1. Br2Na4O in I4/mmm, (0 0 1) surface plane, slab thickness = 14.5 Å: LDA conduction band minimum below the vacuum level 2.34 eV
2. Cd2HgSTe2 in Imm2, (0 1 0) surface plane, slab thickness = 4.5 Å: r2SCAN conduction band minimum below the vacuum level 3.68 eV
3. AuHO2 in Pmn21, sheet, 1 layer: HSE06@PBE (remark: doubtful) conduction band minimum below the vacuum level 4.69 eV
4. Zn2SSe in R3m, (11-20) surface, 7.8 Å film: PBE0@PBE conduction band minimum below the vacuum level 3.01 eV
5. Sc4AlInN6 in Cmmm, (010) surface, 20.2 Å film: RPBE conduction band minimum below the vacuum level 3.18 eV
6. BInP2 in R3m, (11-20) surface plane, slab thickness = 5.4 Å: PBE conduction band minimum below the vacuum level 3.90 eV
7. ordered Zr0.5Ti0.5O2 in Pmma, (1 0 0) surface plane, slab thickness = 5.8 Å: PBEsol conduction band minimum below the vacuum level 4.28 eV
8. B3 aluminum antimonide, (1 1 0) surface plane, slab thickness = 19.8 Å: HSE06@PBE conduction band minimum below the vacuum level 3.87 eV; vs measured: electron affinity = 3.6 eV ((110) face, photoelectric threshold minus the band gap)